First-principles data

| formula | space group | system | functional | remark | result | experimental value |
|---|---|---|---|---|---|---|
| beta-TeO3 | - | +1% uniaxial strain along [0001] | r2SCAN | without LO-TO splitting | maximum zone-center phonon frequency (no LO-TO splitting) 840 1/cm | - |
| LiZrPtGa | F-43m | +1.5% biaxial strain in the (001) plane | PET-MAD-S 1.6 (machine-learned potential) | - | V/N 15.9 A^3/atom | - |
| MgSn5 | P-62m | - | WC | - | density of electronic states g(E) within roughly 0.2 eV on either side of the Fermi level 0.495 states/eV per atom | - |
| Sc3MgO | Pm-3m | - | HSE06 | - | B0 91 GPa | - |
| Al2LaZn3 | P6/mmm | - | PET-OMat-S (machine-learned potential) | - | V/N 19.1 A^3/atom | - |
| FeNi2Ge | Fm-3m | - | HSEsol | - | calculated bandgap energy 0.00 eV | - |
| WV2N | C2/m | - | PBEsol | - | density of electronic states g(E) within roughly 0.2 eV on either side of the Fermi level 0.726 states/eV per atom; average electron speed at the Fermi level 3.645 10⁵ m/s; shear modulus (VRH average) 120.1 GPa; isotropic Young's modulus in the Voigt–Reuss–Hill (VRH) scheme 315.4 GPa; direction-averaged Drude plasma frequency 5.395 eV; ρ0λ averaged over transport directions 7.513 10⁻¹⁶ Ω m² | - |
| CuNCO | P21/m | - | DSH | - | calculated Eg (direct) 5.921 eV | - |
| InGaPAs | Pmm2 | - | M06-SX | - | calculated Eg (direct) 1.280 eV | - |
| NiCu2Sn2 | P-6m2 | on the lattice of PdCu2Sn2 | PBEsol | - | wavenumber of the lowest-lying optical phonon at the Brillouin zone centre (negative if imaginary) 67.24 1/cm | - |
| Ga3Al2AsP4 | Imm2 | - | r2SCAN | - | calculated density 3.680 g/cm3; average nearest-neighbor distance 2.377 Å; cell length a 3.893 Å; b 3.893 Å; c lattice constant 27.50 Å; ⟨d⟩ from the P site to its 4 NNs 2.372 Å | - |
| K2HfI6 | R-3 | - | r2SCAN+D3(BJ) | - | wavenumber of the lowest-lying optical phonon at the Brillouin zone centre (negative if imaginary) 13.19 1/cm | - |
| CaH4O2BrCl | Cm | - | AM05 | - | ΔEf -1.52 eV per atom | - |
| Sr2WO5 | C2/c | -2.4% biaxial strain in the (001) plane | PET-OMAD-S (machine-learned potential) | - | max. Γ phonon freq. (computed cell) 850.0 1/cm; strain energy per atom 8.712 meV atom⁻¹; mean biaxial stress (tension positive) -4.256 GPa | - |
| LiNbO3-type ZnTiO3 | - | -3% biaxial strain in the (0001) plane | r2SCAN | - | cell length a 4.930 Å; c lattice constant 14.15 Å; calculated density 5.393 g/cm3; average nearest-neighbor distance 1.868 Å; minimum first-shell distance around Ti 1.841 Å; distance from titanium to the furthest atom in its first coordination sphere 1.841 Å | unstrained ZnTiO3 (R3c): a = 5.095, c = 13.718 Å (powder X-ray diffraction); unstrained ZnTiO3 (R-3): density 5.16 g/cm³ |
| Sc2Sn | P63/mmc | - | r2SCAN | - | V/N 22.5 A^3/atom | - |
| Ti2AlN | R-3m | - | r2SCAN | - | ΔEf -1.23 eV per atom | - |
| Al3As2Sb | Cmc21 | - | r2SCAN | without LO-TO splitting | maximum zone-center phonon frequency (no LO-TO splitting) 370 1/cm | - |
| MnO | P42/mmc | - | HSE06 | not the ground state | magnetization M 2.48 μB/atom | - |
| HfZrZnGa | F222 | - | r2SCAN | - | density of electronic states g(E) within roughly 0.4 eV on either side of the Fermi level 0.615 states/eV per atom | - |
| Ag3Ge | Pm-3m | - | HSE06 | - | density of electronic states g(E) within roughly 0.2 eV on either side of the Fermi level 0.276 states/eV per atom; average electron speed at the Fermi level 12.52 10⁵ m/s | - |
| MgCdGe2As4 | I-4 | -1% uniaxial strain along [100] | HSE06 | - | c lattice constant 11.26 Å; calculated density 4.843 g/cm3; average nearest-neighbor distance 2.487 Å; minimum first-shell distance around Mg 2.609 Å; distance from magnesium to the furthest atom in its first coordination sphere 2.610 Å; ⟨ε⊥⟩ 0.356 % | - |
| MoPtNi2 | Pmm2 | - | PBEsol | - | ΔEf -0.10 eV per atom | - |
| MoSi5C6 | P3m1 | - | PBEsol+SOC | - | density of electronic states g(E) within roughly 0.4 eV on either side of the Fermi level 0.185 states/eV per atom | - |
| Nb3Al | P4/mmm | - | r2SCAN+rVV10 | - | calculated bandgap energy 0.00 eV | Nb3Al (Pm-3n): band gap 0 eV (a metal, no gap) |
| Pb6SSe5 | C2/m | +1% biaxial strain in the (100) plane | HISS | - | V/N 28.9 A^3/atom | - |
| SrAg2InGe | Imm2 | - | HISS | - | calculated bandgap energy 0.00 eV | - |
| Mn2CoZn | P4mm | at 10 GPa | HSE12s | doubtful | V/N 14.5 A^3/atom | - |
| MgYAu2Ga2 | P-3m1 | - | r2SCAN+rVV10 | - | V/N 19.0 A^3/atom | - |
| CaRh3Sn2 | P6mm | - | PET-OMat-S (machine-learned potential) | - | B0 101 GPa | - |
| Hf2ZnN | R-3m | - | PET-OMat-S (machine-learned potential) | - | wavenumber of the lowest-lying optical phonon at the Brillouin zone centre (negative if imaginary) 105.9 1/cm | - |
| W10AgAu | C2/m | - | r2SCAN | - | θD from the mean sound velocity 284.9 K | - |